DFT results

With r²SCAN, we obtain for YZrB4 (P6/mmm) a volume of 11.1 Å³/atom.
Measurements on CuAl2O4 (Fd-3m) find a volume of 9.40 Å³/atom (diffraction). Calculations on CuAl2O4 (I41/amd) with r²SCAN+U yield a volume of 9.3 Å³/atom.
With r²SCAN, we obtain for Ag$_{4}$Mg$_{3}$TeO$_{8}$ (R$\bar{3}$m) a volume of 12.8 Å³/atom.
Calculations on Zn$_{3}$Be$_{8}$SiTe$_{12}$ (P1) with r²SCANh yield a volume of 24.8 Å³/atom.
Calculations on Mg$_{2}$PdAu$_{5}$Zn$_{2}$Al$_{2}$ (P$\bar{3}$m1) with r²SCAN yield a volume of 15.9 Å³/atom.
Calculations on ZrTe2 (P-3m1) with r²SCAN yield a volume of 32.1 Å³/atom.
Calculations on MoAs$_{2}$Se (P$\bar{1}$) with r²SCAN yield a volume of 21.4 Å³/atom.
Calculations on Mn6Si5 (Ibam) with r²SCAN yield a volume of 12.3 Å³/atom.
With r²SCAN, we obtain for Cs2Cu2TiGeO6 (P21/m) a volume of 18.2 Å³/atom.
Calculations on Cs3Ir6Ge5Si (Imm2) with r²SCAN yield a volume of 24.9 Å³/atom.
Calculations on Rh$_{2}$Ir$_{7}$HgSn$_{8}$Bi$_{2}$ (R$\bar{3}$m) with r²SCAN yield a volume of 20.8 Å³/atom.
With r²SCAN, we obtain for Fe7Co9 (Pm-3m) a volume of 11.4 Å³/atom.
Calculations on Sr$_{5}$CaCu$_{12}$Si$_{6}$Se$_{24}$ (C2) with LDA yield a volume of 21.7 Å³/atom.
In the lab, ZnF2 (P42/mnm) shows a volume of 11.55 Å³/atom (diffraction). With r²SCAN+rVV10, we obtain for rutile ZnF2 (P42/mnm) a volume of 11.4 Å³/atom.
In experiments on PoO2 (Fm-3m), the volume is 15.33 Å³/atom (diffraction). Calculations on PoO$_{2}$ (Fm$\bar{3}$m) with r²SCANh yield a volume of 13.3 Å³/atom.
With r²SCAN+U, we obtain for NiSc$_{2}$TiO$_{6}$ (R3) a volume of 10.9 Å³/atom.